[MS1] ordered Ba0.5Sr0.5Al2Ge2 (space group Cmmm, No. 65), [100]–[001] shear strain: +3%: density of states N(E) averaged over approximately EF ± 0.2 eV = 0.192 states/eV per atom
[r2SCAN meta-GGA] Ir3V3Ge2Si (space group P-62m, No. 189): cell volume per atom = 15 Å³ per atom
[GGA-PBEsol] Pd7Nb (space group Fm-3m, No. 225), at 3 GPa: density of states N(E) averaged over approximately EF ± 0.2 eV = 0.811 states/eV per atom, isotropic shear modulus μ (Hill approximation) = 86.11 GPa, VRH-averaged elastic modulus E = 229.8 GPa, elastic constant C11 = 300.5 GPa, elastic constant C12 = 197.2 GPa, elastic constant C44 = 121.2 GPa
[DD-RSH-CAM] PbRbBr3 (space group R-3c, No. 167): calculated band gap Eg = 3.7 eV
[GGA-PBEsol] AlB4NP4 (space group R3m, No. 160), at 10 GPa: density of states N(E) averaged over approximately EF ± 0.2 eV = 0.209 states/eV per atom
[OFR2] MnCo2Sn (space group Fm-3m): net magnetization = 1.3 μB/atom; vs lab value: saturation moment per atom = 1.258 μB (5 K, SQUID magnetometry)
[BLYP] WCrO4 (space group P-1, No. 2): net magnetization = 0.5 μB/atom
[HSE06 hybrid DFT] K3CeP2S8 (space group P21/c): net magnetization = 0.1 μB/atom